Rh4SiP [R-3m]
functional: PBEsol
resistivity times mean free path, ρλ (in the basal plane): 7.924 10⁻¹⁶ Ω m²
resistivity times mean free path, ρλ (along c): 7.186 10⁻¹⁶ Ω m²
Poisson's ratio (Hill average): 0.361
longitudinal speed of sound in a polycrystal: 6.040 km/s
transverse speed of sound in a polycrystal: 2.818 km/s
elastic Debye temperature: 392.0 K

tetragonal magnesium scandium platinum boride Mg2Sc2Pt4B [I4/mmm]
functional: LDA
density of states within about 0.2 eV of the Fermi level: 0.467 states/eV per atom

rhombohedral magnesium lead fluoride MgPbF6 [R-3]
functional: PBEsol+D3
volume: 13 Å³ per atom
lab value: volume = 13.88 Å³/atom (diffraction)

L12 InAg3, +2.25% [001]/[110] shear strain
functional: r2SCAN+SOC
density of states within about 0.2 eV of the Fermi level: 0.289 states/eV per atom
mean Fermi velocity: 12.57 10⁵ m/s
shear stress: 0.449 GPa

tetragonal scandium silver tungsten oxide ScAgW2O8 [I-4m2], 7.5 GPa
functional: LDA
remark: doubtful
mean electronic relative permittivity: 4.820
long-wavelength refractive index (mean over directions): 2.195

tetragonal InSr2O3H [I4mm]
functional: HSE06
calculated smallest direct gap: 4.617 eV

orthorhombic TiCdAg2S2Se2 [Fmm2]
functional: r²SCAN
remark: without LO-TO splitting
highest zone-center phonon frequency: 394 cm⁻¹

hexagonal lithium strontium copper antimonide LiSr2CuSb2 [P-6m2]
functional: PBEsol
remark: without LO-TO splitting
highest zone-center phonon frequency: 418 cm⁻¹

monoclinic Cu2NaKTeSe [C2/m]
functional: HSE06
formation energy: -0.8 eV per atom

rhombohedral TaLi3SSe3 [R3m]
functional: HSE06
remark: doubtful
mean electron effective mass: 1.24 electron masses

CdZn3W4O16 [P2]
functional: PBEsol
elastic Debye temperature: 362.0 K

monoclinic Ta2Zr2CN [P2/m]
functional: r2SCAN+D3(BJ)
bulk modulus: 200 GPa